formula	space group	case	method	remark	result	measured
SnGe₂Se₂Te	Cmc2₁	-	HSE06	-	atomic volume 28.6 Å³ per atom	-
CdHgZnTe3	P3m1	(11-20) surface, 4.5 Å film	PBEsol	-	theoretical Eg^dir 1.796 eV	-
Sc2InN3	C2/c	neutral In-on-Sc antisite (site 2 of 2), 36-atom cell, from the pure elements	LDA	doubtful: it includes the strain energy of another functional's geometry	E_f 4.78 eV	-
CuRhCa₃	Pmmn	-	GAM	doubtful: it relaxed to a cell whose proportions differ from the given one's by over 8%	E_form -0.02 eV/atom	-
Nb9Te16Se2	Cm	middle pair	PBEsol	-	density of states within about 0.4 eV of the Fermi energy 0.421 states/eV per atom; E_int of the pair (< 0 for attraction) 0.276 eV	-
KNaCd2Sb2	P-3m1	(11-20) surface, 9.6 Å film	HSE06	-	⟨dNN⟩ 3.010 Å; height difference between the highest and lowest nuclei in the film 7.695 Å; minimum nearest-neighbour distance 2.818 Å	-
(101̄0)-oriented Sn₂AuCo₃ surface	P3̄m1	11.2 Å film	LDA	-	magnetization M 0.41 μB per atom	-
GaZr₂Hf₂Si	C2	-	r²SCAN	-	mean Zr–neighbor distance (15 nearest neighbors) 3.221 Å; mean Hf–neighbor distance (15 nearest neighbors) 3.220 Å	-
Au₃Na₂RbSb₂	R3̄m	-	r²SCAN	-	atomic volume 27.3 Å³ per atom	-
L10 PtCo	P4/mmm	-	SCAN	-	magnetization M 1.21 μB per atom	net moment = 1.2 μB/atom
(110)-oriented Al₄CoRh₅ surface	P4/mmm	8.3 Å film	PBEsol	-	magnetization M 0.30 μB per atom	-
IrSc₂O₆	P4₂/mnm	-	MACE-MPA-0 (machine-learned potential)	-	second-order elastic constant C44 58.03 GPa; Poisson's ratio (Voigt–Reuss–Hill average) 0.346	-
(110)-oriented Zn₅NbZr₄ surface	P4/mmm	4.8 Å film	PBEsol	-	density of states within about 0.2 eV of the Fermi energy 1.110 states/eV per atom	-
(110)-oriented BiAgSr₂ surface	Fm3̄m	11.2 Å film	optB86b-vdW	-	CBM depth below vacuum 3.11 eV	-
V2ReMoS8	Pmm2	neutral S vacancy (next to 2 Mo and 1 V), 24-atom cell	r²SCAN+rVV10	-	average nearest-neighbor outward relaxation at the defect site 0.025 Å; maximum host-atom displacement Δr_max 0.101 Å	-
Cu₃SrBa₂As₃	R32	-	HSE06	-	bulk modulus B 55 GPa	-